delta1-molybdenum mononitride
functional: PBEsol
volume: 9.9 Å³ per atom
observed: MoN (P63mc): volume 10.01 Å³/atom (diffraction)